Calculated properties

r2SCAN predicts that monoclinic V3Sb4 (C2/m, monoclinic) has a density ρ of 6.73 g/cm³, a decomposition energy ΔEd (compound minus competing phases) of 105 meV per atom, a cohesion energy of 3.60 eV per atom and a DOS at the Fermi level of 0.38 per eV per atom.
Experimentally, Ru2Si3 (P-4c2) has a density of 6.96 g/cm³ (tetragonal, 300 K). r2SCAN+rVV10 gives tetragonal Ru2Si3 a density ρ of 6.96 g/cm³, a decomposition energy ΔEd (compound minus competing phases) of 27 meV per atom and a cohesion energy of 6.17 eV per atom.
r2SCAN+rVV10 predicts that a neutral Te vacancy in monoclinic HgCd2Te3 (Cc, monoclinic) has a vacancy-induced change in total magnetic moment of 0.00 μ_B.
r2SCAN predicts that monoclinic Tl2Sc3Te6 (C2/m, monoclinic) has a volume of 33.3 Å^3/atom.
r2SCAN gives tetragonal Hf2TiN3 (I4/mmm, tetragonal) a volume of 11.0 Å^3/atom.
HSE06 predicts that tetragonal Ga2GeTe (I-42d, tetragonal) (carriers: electrons) has a smallest vertical energy difference, up to 5 eV, between the electron band and the next band near the conduction band edge in HSE06 of 0.47 eV.
r2SCAN predicts that the tetragonal Pd6CuSn2 (301) surface (P42/mnm, tetragonal) has a surface energy of 1.27 J/m2.
Measurements on La5Si3 (I4/mcm) find a density of 5.828 g/cm³ (X-ray). r2SCAN+rVV10 predicts that hexagonal La5Si3 (P63/mcm, hexagonal) has a density ρ of 5.43 g/cm³, a decomposition energy ΔEd (compound minus competing phases) of 41 meV per atom, a cohesion energy of 5.10 eV per atom and a DOS at the Fermi level of 0.69 per eV per atom.
r2SCAN gives cubic TiO2 (Fd-3m, cubic) a magnetic moment per atom of 0.00 μB/atom.
an independent-particle absorption spectrum (r2SCAN, shifted to HSE06's gap) gives monoclinic Li23CuNb8O32 (Cm, monoclinic) (gap: HSE06, wavelength: 589, thickness: 500) a calculated absorption onset relative to the band gap of 0.16 eV, a RI at 589 nm of 2.02 and an optical anisotropy Δn (589 nm) of 0.051.
r2SCAN predicts that C15b Laves phase MgCu4Sn (remark: −1.58 eV and −1.37 eV on other faces) has an energy of fluorine adsorption with the regularized-restored SCAN (r²SCAN) functional of -0.965 eV.
r2SCAN gives HfZr5C5 (Cm) a B0 of 195 GPa.
r2SCAN gives NaYMo2O8 (I-4) a B0 of 85 GPa.
r2SCAN+rVV10 gives the (211) surface of ZnSnBi2 (I-42d) a surface energy of 0.51 J/m2.
G0W0 from r2SCAN, with the vacuum from r2SCAN predicts that the orthorhombic La2ZnO4 (210) surface (Pnma, orthorhombic) has a quasiparticle ionisation energy (IE) from G_0W_0 of 6.47 eV and an EA (G0W0) of 1.68 eV.
r2SCAN predicts that monoclinic Bi3AsTe6 (Pm, monoclinic) (spin polarisation off) has an enthalpy of formation of -0.18 eV per atom.
Measurements on Ni2MnSn (Fm-3m) find a volume of 13.85 Å³/atom (diffraction). r2SCAN gives Heusler Ni2MnSn (Fm-3m) a volume of 13.7 Å^3/atom.
r2SCAN gives Ti6SiC4 (P63/mmc) a volume of 12.0 Å^3/atom.
r2SCAN+rVV10 predicts that the orthorhombic Sr2ThO4 (110) surface (Pbam, orthorhombic) has an ionization potential (IP) of 3.62 eV.
r2SCAN gives trigonal Na6Sr18CdRu5O36 (P-3, trigonal) (remark: the magnetic order is undecided) a magnetic moment per atom of 0.18 μB/atom.
r2SCAN gives the tetragonal SrMg8Hg16Cd7S32 (102) surface (I-42m, tetragonal) a surface energy of 0.47 J/m2.
r2SCAN+rVV10 gives monoclinic CrTi7S24 (Cm, monoclinic) a density ρ of 3.23 g/cm³, a decomposition energy ΔEd (compound minus competing phases) of 25 meV per atom and a cohesion energy of 4.56 eV per atom.
r2SCAN+rVV10 gives the rhombohedral Y2AsO (0001) surface (R-3m, rhombohedral) a WF of 3.55 eV.
r2SCAN predicts that the chalcopyrite MgSnAs2 (110) surface (I-42d, tetragonal) has a r²SCAN adsorption energy of H2O of -1.23 eV.